Computed values

## MgZn2-type ScRu₂
r²SCAN results
calculated E_g: 0.00 eV
measured: band gap 0 eV (C14, a metal, no gap)

## Mn₂ZnGa in P4/mmm
revTPSS results
calculated E_g: 0.00 eV

## ordered KCd₀.₅Zn₀.₅F₃ in P4/mmm
HSE results
calculated E_g: 5.52 eV

## CdCl2-type MgCl₂
HSE results
calculated E_g: 7.01 eV
measured: band gap 7.5 eV (estimated from Cl K X-ray emission and absorption spectra)

## Sr2MoO5 in P1
G0W0 with spin-orbit coupling results
calculated E_g: 4.73 eV

## CaV₂O₆ in C2/m
r²SCAN results
calculated E_g: 3.20 eV

## Mn₂Fe₃Ge in P2/c
r²SCAN results
calculated E_g: 0.00 eV

## BaLa₂PtO₅ in P4/mbm
HSE results
calculated E_g: 3.66 eV

## La₅Sn₂Sb₂ in Cmce
r2SCAN+rVV10 results
calculated E_g: 0.00 eV

## MgCo2Mn2O8 in Imm2
r2SCAN+U results
calculated E_g: 2.00 eV

## PbNb₆S₈ in P3̄
r²SCAN results
calculated E_g: 0.00 eV

## ZnAlSbTe in R3m
DD-r2SCANH with spin-orbit coupling results
calculated E_g: 1.99 eV